First-principles data

We ran r²SCAN+rVV10 on W3HfSe4Te4 in Pmm2 and found that its formation enthalpy is -0.48 eV/atom. We ran DSH on MgAl2O4 spinel (-2% biaxial strain in the (110) plane) and found that its calculated band-gap energy is 9.19 eV. When AgMg2AlTe4 in I-42m (at 1.5 GPa) is calculated with HSEsol, the calculated band-gap energy is 2.76 eV. When Ba2RhPd in R3m (+2.25% uniaxial strain along [1-100], other dimensions held) is calculated with r2SCAN, the average nearest-neighbor distance ⟨d_NN⟩ is 2.948 Å, the d_min(Ba–first shell) is 3.280 Å and the largest Ba–ligand distance in the first coordination shell is 3.346 Å. We ran PBEsol+SOC on Tl2VF6 in Fm-3m and found that its calculated band-gap energy is 0.00 eV. We ran PBEsol on 8H-SiC in P6_3mc (+3% uniaxial strain along [0001]) (remark: without LO-TO splitting) and found that its highest-frequency Γ mode without LO–TO splitting is 893 cm^-1. When unstrained SiC (3-layer polytype, F-43m) is measured, the highest zone-centre phonon is 795 cm⁻¹ (Raman). We ran r2SCAN on LaMg in Cmcm and found that its formation enthalpy is 0.06 eV/atom. Experimentally, LaMg (β-brass type, Pm-3m) has a formation enthalpy of -24.3 kJ/mol (292 K). When Rb2MgCdAs2 in P-4m2 is calculated with PBEsol, the elastic tensor component C13 is 14.32 GPa, the elastic tensor component C33 is 33.19 GPa, the elastic tensor component C44 is 12.00 GPa, the VRH Poisson's ratio is 0.232, the polycrystalline longitudinal sound velocity is 3.268 km/s and the S-wave velocity of the polycrystalline material is 1.931 km/s.